Computed values

[SG4] Ge1 Rh2 Si1 Sr1 (space group No. 42), Fmm2 ordering: density of electronic states g(E) within roughly 0.4 eV on either side of the Fermi level = 0.356 states/eV per atom
[HISS] Ba1 Cd1 O2 (space group No. 123): stiffness matrix element C44 = 50.82 GPa, Hill-averaged Poisson ratio = 0.293, longitudinal sound velocity vl (polycrystalline) = 4.938 km/s, shear sound speed (polycrystalline) = 2.673 km/s, Debye temperature from elastic wave velocities = 344.6 K
[vdW-DF-C09] C10H6Cl2AgI4N2 (space group No. 2), at the lattice parameters of C10H6Cl2CuI4N2: density of electronic states g(E) within roughly 0.4 eV on either side of the Fermi level = 0.115 states/eV per atom
[HSE06] RbPbCl3 (space group R-3), +0.8% biaxial strain in the (11-20) plane: length of lattice vector c = 21.58 angstrom, crystallographic density Dx = 3.538 g cm⁻³, mean distance to the closest neighbouring atom = 2.926 angstrom, shortest center-to-vertex distance in the Rb coordination polyhedron = 3.267 angstrom, longest Rb–neighbour distance in the first coordination sphere = 3.401 angstrom, strain component in the direction normal to (11-20) = -0.990 %
[HSE06] Nb3 Pt5 (space group No. 123): heat of formation = -0.71 eV/atom
[LDA] Al1 Rh1 Ta4 (space group No. 97): volume = 16.3 Å³ per atom
[HSE06] Ag2 Cl6 Na1 Sc1 (space group No. 146), at a pressure of 6 GPa: volume = 21.3 Å³ per atom
[r2SCAN+rVV10] SnO (space group Pca21), +1.5% uniaxial strain along [100]: volume = 19.2 Å³ per atom [measured: unstrained SnO (P4/nmm): volume 17.46 Å³/atom (diffraction)]
[r2SCAN] Hf3 N4 Sc2 (space group No. 164): heat of formation = -1.90 eV/atom
[r2SCAN] Ni2SiS4 (space group Fd-3m): volume = 15.7 Å³ per atom
[HSE06] Bi1 Cl6 In1 Li2 (space group No. 148): calculated band gap = 3.80 eV
[HISS] TaPt3 (space group Fm-3m), on the lattice of TaCu3: calculated band gap = 0.00 eV